1. TaCrCN (space group P3m1): DFT (PBEsol) volume per atom 10 Å^3/atom
2. Cd2SeS (space group Pmn21), biaxial ε∥ = +1%, (001) plane: MACE-MPA-0 (machine-learned potential) volume per atom 28 Å^3/atom
3. TiSnS4 (space group Cm), biaxial ε∥ = -2%, (100) plane: PBE+D3(BJ) volume per atom 20 Å^3/atom
4. PbB2SnO6 (space group R-3): SevenNet-0 (machine-learned potential) volume per atom 12 Å^3/atom
5. SrI2 (space group Fm-3m), biaxial ε∥ = +1.5%, (001) plane: r2SCAN meta-GGA (remark: doubtful) CBM effective mass 0.53 m_0
6. Ga3Al4P2As5 (space group Cm), biaxial ε∥ = -3%, (010) plane: GFN1-xTB (tight binding) elastic strain energy 15.85 meV/atom, mean in-plane stress σ∥ (positive = tensile) -3.828 GPa
7. TaNbCN (space group Pm), +3% uniaxial strain along [100]: r2SCAN meta-GGA volume per atom 14 Å^3/atom
8. Cs6CoZnCl10 (space group I-42m), -1.6% [110] uniaxial strain: DFT (PBEsol) mean transverse normal strain 0.404 %
9. Li5BiO (space group F-43m): HSE06@PBE calculated band gap 0.7 eV
10. Ag2In (space group Pmm2), +2.4% biaxial strain in the (100) plane, other dimensions held: DFT (PBE) near-Fermi-level density of states (DOS, window half-width ≈ 0.4 eV) 0.312 states/eV per atom, mean in-plane stress σ∥ (positive = tensile) 2.849 GPa
11. CuAu-ordered InGaP2: DFT (PBEsol) calculated band gap 1.0 eV [measured: InGaP2 (alloy, F-43m): band gap 1.9 eV (295 K)]
12. PtNiGeSi (space group Pm): AM05 near-Fermi-level density of states (DOS, window half-width ≈ 0.2 eV) 0.364 states/eV per atom
13. SiSe2 (space group P3121), biaxial ε∥ = +0.5%, (0001) plane: RPBE elastic strain energy 0.363 meV/atom, mean in-plane stress σ∥ (positive = tensile) 0.204 GPa
14. LiLaHfTiO6 (space group F-43m), under 2.5 GPa pressure: DFT (PBE) (remark: doubtful) CBM effective mass 0.65 m_0
15. Sr2CoVO6 (space group Cm): PBE+U lattice parameter a 7.755 Å, lattice constant b 7.893 Å, lattice parameter c 5.506 Å, conventional unit cell angle β 134.5 °
16. Na2I3 (space group R-3c), at 8 GPa: MACE-MPA-0 (machine-learned potential) volume per atom 28 Å^3/atom